First-principles data

When Sn2Rb2O3 (R-3m) is measured, the volume is 23.07 Å³/atom (diffraction). Sn2Rb2O3 (No. 166) was studied in PBE, where its atomic volume equals 24.6 Å³/atom.
Within PBE, rock-salt lead(II) telluride(1 1 0) (No. 225) (9.3 Å film) is found to have a surface energy γ of 0.22 J/m2.
Within GLLB-SC, a two-dimensional structure of ZrHfS4 (No. 12) (2 layers) (remark: doubtful) is found to have an electron effective mass of 0.55 mₑ.
In the lab, bulk MgSiAs2 (I-42d) shows a band gap of 1.83 eV. Within HSE06@PBE, the (0 1 0) surface of MgSiAs2 (magnesium silicon arsenide) (No. 33) (8.4 Å film) (remark: doubtful: the step to a band edge, which was taken from another method's bands, may not hold here) is found to have a theoretical band gap Eg of 1.95 eV.
Within r²SCAN, WMoS3Se (Cm) (remark: doubtful: it includes the strain energy of another functional's geometry) is found to have a ΔHf of -0.89 eV per atom.
Within PBE, GaIn5N6 (No. 25) is found to have a unit cell dimension a of 3.502 Å, a lattice parameter b of 10.56 Å and a cell length c of 4.965 Å.
Within PBEsol, In2NP(11-20) (No. 156) (3.8 Å film) is found to have a surface energy γ of 0.47 J/m2.
Within PBE, AlSc2N3 (No. 139) is found to have an arithmetic mean of the Voigt and Reuss shear moduli of 155.1 GPa, an isotropic Young's modulus in the Voigt–Reuss–Hill (VRH) scheme of 370.6 GPa, an elastic constant C11 of 420.9 GPa, an elastic constant C12 of 52.77 GPa, an elastic constant C13 of 126.7 GPa and an elastic constant C33 of 369.3 GPa.
Neutral C in an interstitial position in Al6ThLu (No. 187) (24-atom cell) was studied in PBEsol, where its density of states within about 0.4 eV of the Fermi energy equals 0.432 states/eV per atom.
rutile hafnium dioxide(0 0 1) (4.8 Å film) was studied in PBEsol, where its surface energy γ equals 2.39 J/m2.
Within PBE, monoclinic dilithium carbonate(0 0 1) (5.8 Å film) is found to have an ionisation energy of 5.95 eV.
Experiment gives CdCl2 (R-3m) a band gap of 6.4 eV (single crystal, near-normal-incidence reflectance). Within HSE06, CdCl2 (cadmium(II) chloride) (No. 166) is found to have a theoretical largest eigenvalue gap in the neighborhood of the Fermi level of 4.952 eV and a theoretical energy gap between occupied and unoccupied states of 4.952 eV.